Computed values

Er3Fe4Ge4 [Immm]
functional: r2SCAN
ΔHf: -0.53 eV per atom

AlTe (aluminum monotelluride) [P-3m1]
functional: r2SCAN+rVV10
magnetic moment: 0.00 μB/atom

Ti2MoC2 [C2/m]
functional: r2SCAN
compression modulus: 196 GPa

Gd2Zr2O7 [Fd-3m]
functional: r2SCAN
elastic shear modulus: 95 GPa
Young's modulus (Y): 242 GPa
lab value: shear modulus = 80 GPa (powder), Young's modulus = 236 GPa (ultrasonic pulse-echo)

β-gallium(II) sulfide [P6_3/mmc]
functional: r2SCAN
r2SCAN-calculated ε_inf: 5.93
lab value: electronic permittivity = 7.2 (in the basal plane, at 295 K, by far-infrared transmission, on a single crystal)

Bi3Al5O12 [Ia-3d]
functional: HSE06
ΔHf: -2.34 eV per atom

ordered CuInSe0.5S1.5 [C2], substitutional As on the Se site (As_Se)
functional: the study of a defect (r2SCAN, against HSE06's band edges)
E_form (mid-gap Fermi level, growth conditions favoring the defect): 0.81 eV
defect formation energy at mid-gap on the lowest-energy site under the most favorable growth conditions: 0.81 eV

HfPtZn [Pnma], (2 1 0)-oriented surface
functional: r2SCAN
work function: 4.20 eV

KCuO [I4/mmm]
functional: r2SCAN
calculated density: 3.36 g/cm^3
decomposition energy (negative if stable): -60 meV atom⁻¹
atomization energy per atom: 3.62 eV per atom
lab value: KCuO (KAgO type, I-4m2): density = 3.27 g/cm³ (directly measured density)

Y2Ru2Ga [Immm], (0 1 3)-oriented surface
functional: r2SCAN
work function: 3.60 eV

CsBiHgTe3 [Cmcm], (1 3 0)-oriented surface
functional: r2SCAN+rVV10
surface formation energy: 0.31 J m-2

Zr40Si10N21 [Amm2], no spin
functional: r2SCAN
ΔHf: -1.41 eV per atom

ZrMnPd6 [Fm-3m]
functional: r2SCAN
ΔHf: -0.60 eV per atom

FeCo6Zn3 [P2_1/m], (1 0 -2)-oriented surface
functional: RPBE
remark: on (10−2), C next to Co, O to Co and Fe
ETS for CO2 dissociation in RPBE: 0.46 eV

Fe4Ir [I4/m], (5 0 1)-oriented surface
functional: r2SCAN
surface formation energy: 2.71 J m-2

ZnSiAsP [I2_12_12_1]
functional: the study of doping limits (r2SCAN, against HSE06's band edges)
n-type doping limit below the conduction band minimum: 0.15 eV
p-type dopability limit above the valence band edge: -0.20 eV

CdAl4Sb4S [R3m], start: r²SCAN
functional: GW (G₀W₀@r2SCAN)
calculated Eg: 1.56 eV

pyrochlore Y2Pt2O7
functional: r2SCAN+rVV10
calculated density: 8.62 g/cm^3
decomposition energy (negative if stable): -123 meV atom⁻¹
atomization energy per atom: 6.01 eV per atom

CeRhIn [P-62m]
functional: r2SCAN
calculated density: 8.88 g/cm^3
decomposition energy (negative if stable): 34 meV atom⁻¹
atomization energy per atom: 4.72 eV per atom
density of states at the Fermi energy: 1.54 per eV per atom

Mg16Hf7NbO32 [C2/m], (0 0 1)-oriented surface
functional: r2SCAN
surface formation energy: 0.82 J m-2

BeZnGe2Sb4 [I-42m]
functional: HSE06
ΔHf: -0.02 eV per atom

LiSi2N3 [Cmc2_1], atoms: as cut
functional: G₀W₀@r2SCAN
bandgap calculated with G0W0: 7.43 eV
lab value: band gap = 6.4 eV (powder)

Nb3As [P42/n], (130) surface
functional: r2SCAN
work function: 3.74 eV

ordered Mg0.5Zn0.5Te0.5Se0.5 [R3m], neutral Se vacancy (V_Se), Se-rich
functional: r2SCAN+rVV10
E_f: 4.15 eV